Simulation summary

Compound; Symmetry; System; Theory; Volume per atom [Å³ per atom]; lab value
cubic dicopper oxide; Pn3̄m; at p = 2 GPa; HISS; 13; Cu2O (Pn-3m) at ambient pressure: volume = 12.96 Å³/atom (diffraction)